When a neutral gallium vacancy defect (4-fold site) in Ga3ZnIr4Ca2 in P-4m2 (30-atom supercell) is calculated with r²SCAN, the density of states within about 0.4 eV of the Fermi energy is 0.523 states/eV per atom.

When ErMg2 Laves phase is calculated with mBEEF, the density of states within about 0.4 eV of the Fermi energy is 1.957 states/eV per atom, the spin polarization P close to the Fermi level is -58.24 % and the max. atomic spin moment ms is 2.492 Bohr magnetons. In experiments on it, the ordered moment is 7.6 μB (for Er, 3.7 K, neutron powder diffraction).

When Zn substituting for Al (site 1 of 3) in Ni4AuAl3 in P4/mmm (1 in 12) is calculated with r²SCAN+SOC, the density of states within about 0.4 eV of the Fermi energy is 0.459 states/eV per atom.

When a neutral strontium vacancy defect in Cu2NiSr in R3m (32-atom supercell) is calculated with r²SCAN+rVV10, the density of states within about 0.4 eV of the Fermi energy is 0.491 states/eV per atom.

We ran r²SCAN on a neutral magnesium vacancy defect (site 1 of 2) in GaPtMg2O6 in R3 (40-atom supercell) (remark: doubtful: the average over energy may be far from the value at the Fermi level itself, and can even change the other way) and found that its density of states within about 0.4 eV of the Fermi energy is 0.483 states/eV per atom.

When rhodium replacing cobalt (8-fold site) in Ga2Co3Ge2 in Immm (16.7% Rh doping) is calculated with HSE, the density of states within about 0.4 eV of the Fermi energy is 0.264 states/eV per atom, the spin polarization P close to the Fermi level is -14.07 %, the total magnetization of the cell is 4.344 Bohr magnetons and the max. atomic spin moment ms is 1.182 Bohr magnetons.

We ran HSE on chlorine replacing oxygen (2-fold site) in Rh2HgPdO6 in Cmmm (1 in every 18 substituted) and found that its density of states within about 0.4 eV of the Fermi energy is 0.277 states/eV per atom.

We ran HISS on a neutral carbon interstitial in dititanium carbide in P-3m1 (27-atom supercell) and found that its density of states within about 0.4 eV of the Fermi energy is 0.421 states/eV per atom.

We ran DFT-LDA on Ru2LaSrSi2 in P4mm and found that its density of states within about 0.4 eV of the Fermi energy is 0.641 states/eV per atom.

We ran vdW-DF2 on zirconium replacing lanthanum in CoY2LaSr in P2/m (1 in every 6 substituted) and found that its density of states within about 0.4 eV of the Fermi energy is 1.243 states/eV per atom.

When 1T-niobium(IV) selenide is calculated with DFT-LDA, the density of states within about 0.4 eV of the Fermi energy is 0.543 states/eV per atom.

When rhombohedral molybdenum diboride is calculated with r²SCAN+SOC, the density of states within about 0.4 eV of the Fermi energy is 0.283 states/eV per atom.

We ran HSE on a neutral lanthanum vacancy defect in Al4GaAu3La2 in P-4m2 (30-atom supercell) and found that its density of states within about 0.4 eV of the Fermi energy is 0.374 states/eV per atom.

We ran BEEF-vdW on magnesium replacing cobalt in CoPtO2 in R-3m (1 in every 7 substituted) and found that its density of states within about 0.4 eV of the Fermi energy is 0.387 states/eV per atom.

We ran r²SCAN+rVV10 on a neutral tungsten vacancy defect (next to 6 Se) in W3TaSe6Te2 in P-6m2 (36-atom supercell) and found that its density of states within about 0.4 eV of the Fermi energy is 0.506 states/eV per atom.

When Sb substituting for Si (site 3 of 3) in Ge3Si3C4 in C2 (1 in 15) is calculated with GFN1-xTB (tight binding), the density of states within about 0.4 eV of the Fermi energy is 0.085 states/eV per atom.